Simulation summary

Task: estimate the GW (G₀W₀@PBE) result for ScVAs₂Br₂ [Pm] (+0.5% uniaxial strain along [010]).
Answer: calculated minimum direct band gap 1.054 eV

Task: estimate the LDA result for PbBi2SnO6 [R3] (-1% biaxial strain in the (10-10) plane) (remark: doubtful: the k-points may have missed a band edge, or a crossing of bands).
Answer: m_e* 0.97 m₀

Task: estimate the PBEsol result for a freestanding sheet of MnGaAlS₄ (+4.5% uniaxial strain in its plane, at right angles to a shortest lattice vector).
Answer: density of states within about 0.2 eV of the Fermi energy 0.240 states/eV per atom, degree of spin polarisation around E_F 20.01 % and largest atomic spin magnetic moment 3.984 μB

Task: estimate the GW (G₀W₀@PBE) result for BN [P6₃/mmc] (started as NiAs type).
Answer: calculated VBM–CBM gap 1.97 eV
In the lab, BN (h-BN, P63/mmc) shows a band gap of 6.1 eV.

Q: What does r2SCAN+D3(BJ) give for β-GeBr₄?
A: The shortest Br–neighbor distance in the first coordination shell is 2.280 Å and the maximum first-shell bond length around bromine is 2.283 Å.

Q: What does LDA give for hexagonal GaTe?
A: The frequency of the lowest Γ-point optical mode (negative values denote imaginary frequencies) is 19.97 cm-1.

Task: estimate the PBE result for ilmenite TiFeO3 [R-3].
Answer: density 4.793 g/cm3, average nearest-neighbor distance ⟨d_NN⟩ 1.936 Å, a-axis lattice constant 5.084 Å, cell length c 14.09 Å and shortest interatomic distance involving Fe 2.059 Å
In the lab, TiFeO3 (R-3) shows a density of 4.786 g/cm³ (ilmenite, 293 K) and a = 5.088, c = 14.093 Å (ilmenite).

Task: estimate the rev-vdW-DF2 result for ZnSnSe₂ [P6̄m2].
Answer: volume 30.9 Å^3/atom

Task: estimate the r²SCAN result for Fe3Pt3PdNi5 [Pm].
Answer: density of states within about 0.4 eV of the Fermi energy 0.643 states/eV per atom, degree of spin polarisation around E_F -54.17 % and largest atomic spin magnetic moment 3.379 μB

Task: estimate the PBEsol result for Cu₂AlGaO₄ [Imm2] (+1% biaxial strain in the (001) plane).
Answer: E_strain 2.596 meV/atom and avg. in-plane stress (+ = tension) 4.201 GPa

Q: What does GW (G₀W₀@PBE) give for t-ZrO₂ (+4.5% shear strain between [001] and [100])?
A: The calculated VBM–CBM gap is 5.50 eV.
As measured, unstrained ZrO2 (tetragonal, P42/nmc) has a band gap of 5.8 eV.

Task: estimate the MACE-MPA-0 (machine-learned potential) result for MgSc₂C₂ [P6̄m2] (+1% biaxial strain in the (0001) plane) (remark: without LO-TO splitting).
Answer: highest Γ-point phonon frequency 536 cm-1

Task: estimate the CHGNet 0.3.0 (machine-learned potential) result for rock-salt PbSe.
Answer: volume 30.0 Å^3/atom
In experiments on it, the volume is 28.45 Å³/atom (120 K, diffraction).

Task: estimate the PBEsol result for In₃Ga₂AlN₆ [Cm].
Answer: hole conductivity effective mass (directional harmonic mean) 0.274 m₀

Task: estimate the SevenNet-l3i5 (machine-learned potential) result for InGaPSb [Pmm2] (remark: without LO-TO splitting).
Answer: highest Γ-point phonon frequency 319 cm-1

Task: estimate the PET-MAD-S 1.6 (machine-learned potential) result for zinc-blende NbN.
Answer: relative energy E_rel (reference: I41md structure) 448.7 meV/atom

Task: estimate the r²SCAN result for HfNbNO₃ [P2₁] (-1.5% biaxial strain in the (001) plane).
Answer: a-axis lattice constant 4.970 Å, cell length b 5.003 Å, cell length c 5.335 Å, density 8.440 g/cm3, average nearest-neighbor distance ⟨d_NN⟩ 1.996 Å and shortest Nb–neighbor distance in the first coordination shell 1.925 Å

Q: What does PBEsol give for MnFePtNi9 [P4mm]?
A: The a-axis lattice constant is 3.535 Å, the cell length c is 10.61 Å, the density is 10.45 g/cm3, the average nearest-neighbor distance ⟨d_NN⟩ is 2.471 Å, the shortest Mn–neighbor distance in the first coordination shell is 2.482 Å and the maximum first-shell bond length around manganese is 2.500 Å.

Task: estimate the LDA result for Fe₂Au₃Ni₃ [P4̄m2].
Answer: net magnetization 0.99 Bohr magnetons per atom

Q: What does MACE-MPA-0 (machine-learned potential) give for Co₃RuGeSi₃ [R3]?
A: The frequency of the lowest Γ-point optical mode (negative values denote imaginary frequencies) is 140.1 cm-1.

Q: What does PBEsol give for Ca₄PSbO [I4mm] (+0.8% biaxial strain in the (001) plane)?
A: The hole conductivity effective mass (directional harmonic mean) is 0.329 m₀, the E_strain is 1.189 meV/atom and the avg. in-plane stress (+ = tension) is 1.016 GPa.

Q: What does PBEsol give for CuAu-ordered Ga₀.₅In₀.₅P (+2.4% biaxial strain in the (001) plane, other dimensions held) (remark: doubtful)?
A: The static relative permittivity is 15.4.

Task: estimate the HSE06 result for Ba₂TiSnO₆ [P4/mmm] (+1.5% uniaxial strain along [110]).
Answer: calculated VBM–CBM gap 3.20 eV

Q: What does GFN1-xTB (tight binding) give for CuPt-ordered GaP₀.₅As₀.₅?
A: The frequency of the lowest Γ-point optical mode (negative values denote imaginary frequencies) is 58.84 cm-1.